crystal	space group	case	method	result	measured
tantalum niobium silicide (Ta₂NbSi₆)	No. 21	+1% biaxial strain in the (001) plane	PBEsol	lattice parameter along the a axis 4.813 angstrom; b-axis length 8.338 angstrom; cell parameter along the c axis 6.538 angstrom; ρ_calc 7.890 g cm⁻³; ⟨d_NN⟩ 2.567 angstrom; minimum distance from Nb to its nearest neighbors 2.598 angstrom	-
CN₃Ti₄	No. 166	-0.75% biaxial strain in the (0001) plane	PBEsol	lattice parameter along the a axis 2.967 angstrom; cell parameter along the c axis 29.45 angstrom; ρ_calc 5.446 g cm⁻³; ⟨d_NN⟩ 2.101 angstrom; minimum distance from Ti to its nearest neighbors 2.096 angstrom; distance from titanium to the furthest atom in its first coordination sphere 2.127 angstrom	-
trigonal tellurium	-	-	PBEsol	lattice parameter along the a axis 4.314 angstrom; cell parameter along the c axis 5.964 angstrom; ρ_calc 6.614 g cm⁻³; ⟨d_NN⟩ 2.912 angstrom	a = 4.45, c = 5.91 Å (298 K), density 6.25 g/cm³ (metallic, 293 K)
potassium lithium tantalum oxide (KLiTa₂O₆)	No. 146	+2% uniaxial strain along [0001]	PBEsol	lattice parameter along the a axis 5.523 angstrom; cell parameter along the c axis 14.17 angstrom; ρ_calc 6.708 g cm⁻³; ⟨d_NN⟩ 2.013 angstrom; minimum distance from Ta to its nearest neighbors 1.913 angstrom; distance from tantalum to the furthest atom in its first coordination sphere 2.094 angstrom	-
Ge₃NaP₃	No. 26	-	PBE	lattice parameter along the a axis 3.670 angstrom; b-axis length 8.500 angstrom; cell parameter along the c axis 10.53 angstrom; ρ_calc 3.373 g cm⁻³; ⟨d_NN⟩ 2.461 angstrom; minimum distance from P to its nearest neighbors 2.349 angstrom	a = 3.628, b = 8.407, c = 10.332 Å (93 K, diffraction, on the paper's own axes)
indium gallium phosphide (In₃GaP₄)	No. 215	-	PBEsol	lattice parameter along the a axis 5.767 angstrom; ρ_calc 4.659 g cm⁻³; ⟨d_NN⟩ 2.443 angstrom; minimum distance from Ga to its nearest neighbors 2.387 angstrom; distance from gallium to the furthest atom in its first coordination sphere 2.387 angstrom	-
tetrarooseveltite (bismuth orthoarsenate)	-	+1% biaxial strain in the (001) plane	PBE	lattice parameter along the a axis 5.211 angstrom; cell parameter along the c axis 11.74 angstrom; ρ_calc 7.248 g cm⁻³; ⟨d_NN⟩ 1.859 angstrom; minimum distance from Bi to its nearest neighbors 2.462 angstrom; distance from bismuth to the furthest atom in its first coordination sphere 2.530 angstrom	unstrained BiAsO4 (tetragonal, I41/a): a = 5.08, c = 11.7 Å; unstrained BiAsO4 (tetrarooseveltite, scheelite type, I41/a): density 7.64 g/cm³ (from X-ray cell)
SiO₂ (silicon(IV) oxide)	No. 179	-0.75% uniaxial strain along [0001]	PBEsol	lattice parameter along the a axis 7.352 angstrom; cell parameter along the c axis 6.995 angstrom; ρ_calc 1.829 g cm⁻³; ⟨d_NN⟩ 1.610 angstrom; minimum distance from O to its nearest neighbors 1.610 angstrom; distance from oxygen to the furthest atom in its first coordination sphere 1.611 angstrom	unstrained SiO2 (phase not stated): density 2.66 g/cm³ (298 K)